Calculated properties

MgPd (space group Pm-3m), on the lattice of MgAu | EAM (force field) (remark: without LO-TO splitting) | highest zone-center phonon frequency 247 cm⁻¹
HfZrTi2Re8 (space group P3m1) | PET-OMat-S (machine-learned potential) (remark: without LO-TO splitting) | highest zone-center phonon frequency 260 cm⁻¹
FeCoPdNi (space group P4mm) | EAM (force field) (remark: without LO-TO splitting) | highest zone-center phonon frequency 276 cm⁻¹
Fe2Co7Pt (space group P3m1) | PET-OMat-S (machine-learned potential) (remark: without LO-TO splitting) | highest zone-center phonon frequency 277 cm⁻¹
L10 NiFe (space group P4/mmm), at 1.5 GPa | DFT (PBEsol) (remark: without LO-TO splitting) | highest zone-center phonon frequency 304 cm⁻¹
trigonal Li2ZrF6 | DFT (PBE) (remark: without LO-TO splitting) | highest zone-center phonon frequency 558 cm⁻¹
PdNi3Si2 (space group P-3m1) | SevenNet-0 (machine-learned potential) (remark: without LO-TO splitting) | highest zone-center phonon frequency 372 cm⁻¹
LiOs2CuO6 (space group R32) | MACE-MPA-0 (machine-learned potential) (remark: without LO-TO splitting) | highest zone-center phonon frequency 638 cm⁻¹
GaSb, nanosheet | PET-OMAD-S (machine-learned potential) (remark: without LO-TO splitting) | highest zone-center phonon frequency 251 cm⁻¹
GeNb2O6 (space group R3) | MACE-MPA-0 (machine-learned potential) (remark: without LO-TO splitting) | highest zone-center phonon frequency 902 cm⁻¹
KPbAs (space group P42/mmc) | DFT (PBEsol) (remark: without LO-TO splitting) | highest zone-center phonon frequency 302 cm⁻¹
wurtzite AlN, +2.4% shear strain between [0001] and [1-100] | RPBE+D4 (remark: without LO-TO splitting) | highest zone-center phonon frequency 735 cm⁻¹ [expt.: AlN (F-43m): highest zone-centre phonon = 646 cm⁻¹ (film, infrared spectroscopic ellipsometry)]
InBiSTe2, nanosheet | DFT (PBEsol) (remark: without LO-TO splitting) | highest zone-center phonon frequency 225 cm⁻¹
SnSe2 (space group P-3m1), on the lattice of PtSe2 | DFT-LDA (remark: without LO-TO splitting) | highest zone-center phonon frequency 254 cm⁻¹
Ca2ZrTiO6 (space group R3m) | rigid-ion Morse (force field) (remark: doubtful; without LO-TO splitting) | highest zone-center phonon frequency 994 cm⁻¹
Mg2ZrSnO6 (space group P4/mmm) | DFT (PBE) (remark: without LO-TO splitting) | highest zone-center phonon frequency 855 cm⁻¹
InGaAlSb3 (space group Imm2), +2% biaxial strain in the (100) plane | DFT (PBEsol) (remark: without LO-TO splitting) | highest zone-center phonon frequency 306 cm⁻¹
InGaP2 (space group P3m1), +1.2% biaxial strain in the (0001) plane | r2SCAN meta-GGA (remark: without LO-TO splitting) | highest zone-center phonon frequency 354 cm⁻¹ [expt.: unstrained InGaP2 (alloy, F-43m): highest zone-centre phonon = 372 cm⁻¹ (infrared transmission)]
Sc2H3P3O9 (space group P63/m), +2.4% biaxial strain in the (0001) plane | DFT (PBE) (remark: without LO-TO splitting) | highest zone-center phonon frequency 2418 cm⁻¹
9R Li, +2% uniaxial strain along [0001], other dimensions held | BLYP (remark: without LO-TO splitting) | highest zone-center phonon frequency 262 cm⁻¹
tetragonal SnO, -1.5% biaxial strain in the (001) plane | PBE+D3(BJ) (remark: without LO-TO splitting) | highest zone-center phonon frequency 478 cm⁻¹
Ag9InAuBi (space group P3m1) | PET-OMAD-S (machine-learned potential) (remark: without LO-TO splitting) | highest zone-center phonon frequency 154 cm⁻¹
Fe2Co3Au3 (space group Pmmm) | EAM (force field) (remark: without LO-TO splitting) | highest zone-center phonon frequency 229 cm⁻¹
In3P2As (space group I-4m2) | DFT (PBE) (remark: without LO-TO splitting) | highest zone-center phonon frequency 304 cm⁻¹
NaCuSe (space group P4/nmm), -1.2% uniaxial strain along [110] | RPBE (remark: without LO-TO splitting) | highest zone-center phonon frequency 187 cm⁻¹
NaAsSSe (space group R3m) | PET-OMAD-S+D3(BJ) (machine-learned potential) (remark: without LO-TO splitting) | highest zone-center phonon frequency 275 cm⁻¹
CaZn3O4 (space group Amm2) | rigid-ion Morse (force field) (remark: without LO-TO splitting) | highest zone-center phonon frequency 714 cm⁻¹
CdSiN2 (space group R3m), +1% biaxial strain in the (0001) plane, other dimensions held | PET-MAD-S 1.6 (machine-learned potential) (remark: without LO-TO splitting) | highest zone-center phonon frequency 1055 cm⁻¹
Al3PAsSb (space group Imm2) | r2SCAN meta-GGA (remark: without LO-TO splitting) | highest zone-center phonon frequency 410 cm⁻¹
In2SeS, nanosheet | PET-MAD-S 1.6 (machine-learned potential) (remark: without LO-TO splitting) | highest zone-center phonon frequency 280 cm⁻¹
alpha-Co (space group P63/mmc) | MEAM (force field) (remark: without LO-TO splitting) | highest zone-center phonon frequency 269 cm⁻¹
Sb2Te3 (space group R-3m), -1% biaxial strain in the (0001) plane | PBE+D3(BJ) (remark: without LO-TO splitting) | highest zone-center phonon frequency 171 cm⁻¹ [expt.: unstrained Sb2Te3 (rhombohedral, R-3m): highest zone-centre phonon = 165 cm⁻¹ (Raman spectroscopy)]